DFT results

[SCAN] red bronze Mo3KO9: mean atomic volume = 13.5 Å³ per atom; vs experiment: volume 13.59 Å³/atom (diffraction)
[HSEsol] CuHgSe2O6 (P21/c): spin contribution to the Cu magnetic moment = 0.75 μB
[PBE+D3] filled skutterudite Ru4CeP12: mean atomic volume = 15.1 Å³ per atom
[DFT (r2SCAN)] tetrahedrite Cu12Sb4S13: magnetic moment = 0.00 μ_B/atom
[r2SCAN+D4] chalcopyrite CdSnAs2 (I-42d): longitudinal velocity of sound = 4.02 km s⁻¹, speed of sound (shear) = 2.14 km s⁻¹, Debye temperature T_D = 232 K; vs experiment: transverse speed of sound 2.06 km/s, Debye temperature 234 K (from data near 4 K, thermal conductivity)
[PBE+D3] alpha-Sr3(PO4)2 (R-3m): mean atomic volume = 12.8 Å³ per atom; vs experiment: volume 12.76 Å³/atom (300 K, diffraction)
[HSE06+D3] RuO2 (P42/mnm): mean atomic volume = 10.3 Å³ per atom; vs experiment: volume 10.45 Å³/atom (diffraction)
[PBE0] orthorhombic LuFeO3 (Pnma): spin contribution to the Fe magnetic moment = 3.98 μB; vs experiment: LuFeO3 (P63cm): ordered moment 2.84 μB (for Fe, at 6 K, by neutron diffraction, on a bulk sol-gel sample)
[DFT (LDA)] Sn7Ru3 (Im-3m): length of lattice vector a = 9.271 Å; vs experiment: a = 9.35 Å (D8f)
[PBE0] UB2 (uranium diboride) (P6/mmm): length of lattice vector a = 3.105 Å, c-axis length = 4.007 Å; vs experiment: a = 3.136, c = 3.988 Å (AlB2 type)
[RPBE] 1T-VSe2 (P-3m1) (remark: without LO-TO splitting): ω_max(Γ) = 322 cm^-1
[revPBE+D3] Ni3P (I-4): aggregate shear modulus = 72.7 GPa, E_iso = 196 GPa, isotropic Poisson ratio ν = 0.351, C11 = 295 GPa, C12 = 192 GPa, C13 = 173 GPa